DFT results

Task: estimate the GGA-PBEsol result for P(Sb) (site 1 of 3) in orthorhombic Au₅Sb₃ (space group Pmm2, No. 25) (1 in 12) (remark: doubtful).
Answer: density of states within about 0.4 eV of the Fermi level 0.342 states/eV per atom

Q: What does HSEsol give for trigonal Li₃YAs₂(112̄0) surface (space group P3̄m1, No. 164) (12.6 Å film)?
A: The ionization potential is 4.17 eV.

Q: What does HSE give for Cu3Au-type Pt₃In(311) surface (3.6 Å film)?
A: The work function is 4.79 eV.

Task: estimate the RS-DDH result for Mn(Mo) in wolframite-type zinc molybdate (1 in 4).
Answer: calculated widest gap near the Fermi level 2.692 eV, calculated gap between filled and empty levels 2.692 eV, net spin moment of the cell 1 μB and largest spin moment on one atom 2.826 μB
In the lab, ZnMoO4 (P2/c) shows an optical gap of 3.17 eV (at an unstated temperature, by optical absorption, on a powder of microcrystals).

Q: What does r²SCAN+rVV10 give for tetragonal Ti₅In₂Bi(100) surface (space group I4/mmm, No. 139) (10.4 Å film)?
A: The surface energy is 1.59 J/m².

Q: What does r²SCAN give for monoclinic K₂I₃Br (space group C2/m, No. 12) (remark: doubtful)?
A: The mean electron effective mass is 0.91 electron masses.

Task: estimate the GGA-PBEsol result for neutral Alᵢ in rhombohedral AgAl₇ (space group R3̄m, No. 166) (32-atom cell, Ag-rich) (remark: doubtful).
Answer: formation energy 3.37 eV

Task: estimate the r²SCAN result for monoclinic NaMn₃O₆(010) surface (space group C2/m, No. 12) (12.6 Å film).
Answer: largest spin moment on one atom 3.276 μB

Task: estimate the GGA-PBEsol result for a (100) film of Au2Cu8Ge (about 13 Å thick (on the ordered crystal's own axes), with Ag for the outermost Au).
Answer: mean distance to the nearest neighbour 2.508 Å, height between the outermost atoms 10.73 Å and distance from a replaced site to the nearest atom of the rest of the film 2.607 Å

Task: estimate the HSE result for tetragonal Pb₄SSe₂Te(110) surface (space group P4/mmm, No. 123) (6.2 Å film).
Answer: mean distance to the nearest neighbour 2.816 Å, distance between the film's outermost nuclei 3.390 Å and shortest distance between two atoms 2.644 Å

Task: estimate the HSE result for rhombohedral MnFe₂Ni₂(0001) surface (space group R3̄m, No. 166) (8.0 Å film).
Answer: calculated band gap 0.00 eV

Q: What does PET-OMat-S (machine-learned potential) give for a neutral N interstitial in CrN2 (space group P-6m2) (36-atom cell, N-rich)?
A: The formation energy is 6.64 eV.

Task: estimate the GGA-PBEsol result for a neutral O vacancy (6-fold site) in Cs2ZrO3 (space group Cmcm) (36-atom cell, from the pure elements).
Answer: formation energy 6.16 eV

Q: What does GGA-PBEsol give for the (100) surface of SnS (space group I4/m) (5.5 Å film)?
A: The calculated band gap is 0.92 eV.
Experimentally, bulk SnS (herzenbergite, Pnma) has a band gap of 1.1 eV (indirect).

Task: estimate the HSE result for a (001) film of Ir6NiGa5 (about 13 Å thick ({110} on the underlying cubic axes), with Al for the outermost Ga).
Answer: net magnetic moment 0.18 μB per atom

Q: What does HSE give for orthorhombic CoNiAg₁₄ (space group Cmmm, No. 65) (remark: doubtful: it includes the strain energy of another functional's geometry)?
A: The formation energy is 0.10 eV per atom.

Q: What does GGA-PBEsol give for tetragonal LiIn₂BiS₂ (space group I4̄m2, No. 119)?
A: The density of states within about 0.4 eV of the Fermi level is 0.129 states/eV per atom, the shear modulus (Hill average) is 12.93 GPa, the Young's modulus (Hill average) is 34.47 GPa, the elastic constant C11 is 69.08 GPa, the elastic constant C12 is 29.80 GPa and the elastic constant C13 is 30.72 GPa.

Q: What does HSE give for the (110) surface of Mg2SSe (space group I-42d) (8.2 Å film)?
A: The calculated smallest direct gap is 4.020 eV.

Task: estimate the HSE result for Sn(Al) in trigonal Cs₂LiAlCl₆ (space group P3̄m1, No. 164) (25% Sn).
Answer: calculated widest gap near the Fermi level 2.915 eV, calculated gap between filled and empty levels 1.044 eV, net spin moment of the cell 1 μB and largest spin moment on one atom 0.310 μB

Q: What does PBEsol+DMFT give for hexagonal CoNi(112̄0) surface (space group P6̄m2, No. 187) (4.9 Å film)?
A: The calculated band gap is 0.00 eV.

Task: estimate the DFT-LDA result for a 2D sheet of monoclinic IrSnS₄ (space group C2/m, No. 12) (1 layer) (remark: doubtful: it includes the strain energy of another functional's geometry).
Answer: formation energy -0.42 eV per atom

Q: What does GGA-PBEsol give for H substituting for O in YVO4 (space group I41/amd) (1 in 24)?
A: The net spin moment of the cell is 0.926 μB and the largest spin moment on one atom is 0.505 μB.

Task: estimate the HSE result for tetragonal TbAg₂Si₂(100) surface (space group I4/mmm, No. 139) (4.1 Å film) (remark: doubtful: it includes the strain energy of another functional's geometry).
Answer: surface energy 1.32 J/m²

Task: estimate the GGA-PBEsol result for SiN2 (space group Pa-3).
Answer: volume 7.3 Å³ per atom

Q: What does GGA-PBEsol give for MgHg2Zn2Te5 (space group R3m) (remark: doubtful: the gap is so narrow that the bands may be inverted)?
A: The mean electron effective mass is 0.03 electron masses.

Task: estimate the DFT-LDA result for As(Se) in rhombohedral CuGePSe (space group R3m, No. 160) (1 in 13).
Answer: density of states within about 0.4 eV of the Fermi level 0.236 states/eV per atom

Task: estimate the r²SCAN result for Ag(W) (14-fold site) in A15 tungsten (6.25% Ag).
Answer: density of states within about 0.4 eV of the Fermi level 0.478 states/eV per atom

Task: estimate the HSE result for tetragonal Rh₄Pt₅Zn(101) surface (space group P4/mmm, No. 123) (10.8 Å film) (remark: doubtful: it includes the strain energy of another functional's geometry).
Answer: surface energy 2.13 J/m²

Q: What does HISS give for a (010)-oriented slab of RbAg₂Cl₃ (about 8 Å thick (on the ordered crystal's own axes), with Cu for the outermost Ag)?
A: The calculated smallest direct gap is 3.021 eV.

Q: What does HSE give for neutral V(Pt) in tetragonal HfRhPtZn (space group I4̄m2, No. 119) (32-atom cell, from the pure elements) (remark: doubtful: it includes the strain energy of another functional's geometry)?
A: The formation energy is 3.36 eV.

Task: estimate the GGA-PBEsol result for neutral V(Sr) in cubic SrYPb₆ (space group Fm3̄m, No. 225) (32-atom cell, from the pure elements).
Answer: formation energy 1.91 eV

Q: What does r²SCAN give for Pd(Ir) (site 3 of 4) in tetragonal Hf₂ZrIr₉ (space group P4/mmm, No. 123) (11.1% Pd)?
A: The density of states within about 0.4 eV of the Fermi level is 0.652 states/eV per atom.